Simulation summary

formula, space group, system, method, remark, result, expt.
Al4Sb3As, No. 215, -, PBEsol, doubtful, static dielectric constant 13.3, -
K3LiBr4, No. 221, -, r²SCAN, doubtful: the cell and its end members may not have kept one structure, energy of mixing from LiBr and KBr in the Fm-3m structure 82.72 meV/atom, -
Ba2LaTaO6, R-3, -, PBEsol, doubtful: the cell is unstable against strain in DFT, elastic constant C11 167.6 GPa; elastic constant C12 156.4 GPa; elastic constant C13 92.60 GPa; elastic constant C33 176.6 GPa; elastic constant C44 -16.84 GPa, -
L12 LiAl3, -, -, PET-OMat-S (machine-learned potential), -, bulk modulus 57 GPa, -
CsCl-type RhGa, -, -, PET-OMAD-S (machine-learned potential), -, bulk modulus 188 GPa, -
wurtzite HgS, P63mc, on the lattice of CdS, HSEsol, -, theoretical smallest direct gap 0.457 eV, unstrained HgS (P3221): band gap = 2.0 eV
TiSi2, No. 225, -, PBEsol, -, density of states within about 0.2 eV of the Fermi level 1.099 states/eV per atom; mean Fermi velocity 3.561 10⁵ m/s; energy relative to the Fddd structure 759.7 meV/atom, -
antifluorite Li2S, Fm-3m, at 20 GPa, WC, -, theoretical band gap 2.86 eV, -
half-Heusler ZrNiSn, -, -, PBEsol, -, bulk modulus 135 GPa, -
AgCuSi, No. 194, -, PBEsol, -, "Drude plasma energy (mean over directions) 6.533 eV; Drude plasma energy (in the basal plane) 6.227 eV; Drude plasma energy (along c) 7.105 eV; resistivity times mean free path, ρλ (mean over directions) 10.24 10⁻¹⁶ Ω m²; resistivity times mean free path, ρλ (in the basal plane) 11.37 10⁻¹⁶ Ω m²; resistivity times mean free path, ρλ (along c) 8.554 10⁻¹⁶ Ω m²", -
Cu2InGaTe4, No. 82, -, PET-OMAD-S (machine-learned potential), -, volume 28.3 Å³ per atom, -
Sc2BSi2, No. 139, -, LDA, -, density of states within about 0.2 eV of the Fermi level 0.531 states/eV per atom, -
InAlSi, No. 216, constrained to the LiAlSi lattice, r²SCAN, -, density of states within about 0.2 eV of the Fermi level 0.336 states/eV per atom; mean Fermi velocity 9.354 10⁵ m/s, -
NbAgCuAl, No. 99, -, r²SCAN, -, density of states within about 0.2 eV of the Fermi level 0.292 states/eV per atom; mean Fermi velocity 6.585 10⁵ m/s, -
Al3P2As, No. 119, -, B3PW91, -, theoretical smallest direct gap 3.098 eV, -
AlB2-type MgB2, P6/mmm, -, r²SCAN, -, density of states within about 0.4 eV of the Fermi level 0.217 states/eV per atom, -
rock-salt SrTe, No. 225, at a pressure of 2 GPa, PBEsol, -, lattice constant a 6.491 Å; density 5.228 g/cm³; mean distance to the nearest neighbour 3.245 Å; shortest distance from Te to its first shell of neighbours 3.245 Å; longest distance from Te to its first shell of neighbours 3.245 Å; change in volume -4.877 %, "SrTe (rock salt, Fm-3m) at ambient pressure: a = 6.65 Å; SrTe (rock-salt, Fm-3m) at ambient pressure: density = 4.83 g/cm³"
graphite (C), No. 194, -, rev-vdW-DF2, -, volume 8.7 Å³ per atom, volume = 8.82 Å³/atom (diffraction)
LiPt5, No. 191, -, PET-OMAD-S (machine-learned potential), -, formation energy -0.07 eV per atom, -
MoW2, No. 139, constrained to the NbW2 lattice, PBEsol, -, "density of states within about 0.2 eV of the Fermi level 0.531 states/eV per atom; mean Fermi velocity 6.991 10⁵ m/s; Drude plasma energy (mean over directions) 7.508 eV; Drude plasma energy (in the basal plane) 7.523 eV; Drude plasma energy (along c) 7.478 eV; resistivity times mean free path, ρλ (mean over directions) 7.738 10⁻¹⁶ Ω m²", -
GeC, No. 166, uniaxially strained by +1% along [1-100], LDA, doubtful, mean electron effective mass 0.30 electron masses, -
InAl2PAs2, No. 156, uniaxially strained by -2.25% along [1-100], GFN1-xTB (tight binding), -, "energy relative to the unstrained cell 1.823 meV/atom; uniaxial stress, positive in tension -0.955 GPa", -
Cu3AgI4, P-43m, -, PET-OMAD-S (machine-learned potential), -, shear modulus (Hill average) 11.11 GPa; Young's modulus (Hill average) 30.72 GPa; highest zone-centre vibration of the computed cell 152.7 cm⁻¹; energy of mixing from CuI and AgI in the F-43m structure 8.824 meV/atom; Poisson's ratio (Hill average) 0.382; longitudinal speed of sound in a polycrystal 3.132 km/s, -
Ga2BP3, No. 156, -, PBEsol, -, formation energy -0.19 eV per atom, -